We ran r2SCAN meta-GGA on vanadium substituting for tungsten in WCr (space group Pm3̄m) (12.5% V) and found that its electronic DOS in a window of about ±0.4 eV centered on the Fermi energy is 0.496 states/eV per atom. We ran HSE06 hybrid DFT on yttrium(III) telluride (space group Fddd) and found that its V/N is 35.2 A^3/atom. When Mn_Rh (site 1 of 2) in La₈Rh₅Co (space group I4̄) (1 in 10) is calculated with HSE12 (remark: doubtful: the cells may be in different spin or electronic states, so their differences needn't come from the stated change), the electronic DOS in a window of about ±0.4 eV centered on the Fermi energy is 0.527 states/eV per atom. When Ru_In (next to 4 P) in In₃Al₃P₅Sb (space group Pm) (1 in 6) is calculated with GAM (remark: doubtful: it includes the strain energy of another functional's geometry), the substitutional energy is 1.62 eV. When the (001) face of rocksalt uranium arsenide (11.4 Å film) is calculated with DFT (PBEsol), the magnetic moment is 1.20 μ_B/atom. We ran r2SCAN meta-GGA on the (001) surface of Ti8Zn (space group I4/mmm) (3.9 Å film) and found that its electron affinity χ is 3.63 eV. When the (010) face of In₂AlSb₃ (space group Imm2) (20.3 Å film) is calculated with HSE06 hybrid DFT, the surface energy σ is 0.44 J/m². We ran r2SCAN+SOC on Ge_Al in Hf₃Rh₂Al₃ (space group P6̄2m) (1 in 9) and found that its electronic DOS in a window of about ±0.4 eV centered on the Fermi energy is 0.420 states/eV per atom. When As substituting for S (site 4 of 4) in Pb6SnS7 (space group Immm) (1 in 14) is calculated with r2SCAN+SOC, the substitutional energy is 1.24 eV. When CdZn₄O₅ (space group I4̄) is calculated with DFT (PBEsol) (remark: doubtful: two programs disagree under PBEsol), the median energy of optical transitions is 2.822 eV. We ran HISS+SOC on the (11-20) surface of BaPtZnIn (space group R3m) (9.0 Å film) and found that its work function is 3.19 eV. When chalcopyrite cadmium germanium arsenide (space group I4̄2d) is calculated with HSE06 hybrid DFT, the calculated largest gap near EF is 0.443 eV and the calculated energy gap between occupied and unoccupied states is 0.443 eV. Measurements on it find a band gap of 0.53 eV. We ran r2SCAN meta-GGA on a neutral O vacancy in LiCo2O4 (space group Fd-3m) (28-atom cell) and found that its mean radial displacement of the defect's first coordination shell (positive outward) is 0.088 angstrom and its displacement d_max of the most displaced host atom is 0.265 angstrom. When N_O (site 2 of 3) in barium tungstate (space group P2₁/m) (1 in 16) is calculated with r2SCAN meta-GGA, the a is 4.219 angstrom, the lattice constant b is 5.778 angstrom, the length of lattice vector c is 7.581 angstrom, the average distance from the impurity site to its closest neighbour is 1.875 angstrom and the change in average atomic volume is -0.153 %. When the (100) face of Hf₂Zr₃Rh₃ (space group Immm) (8.5 Å film) is calculated with HSE06 hybrid DFT (remark: doubtful: it includes the strain energy of another functional's geometry), the surface energy σ is 2.08 J/m². When Lu_In in CsCl-type PdIn (1 in 16) is calculated with PET-OMat-S (machine-learned potential), the substitutional energy is -1.48 eV.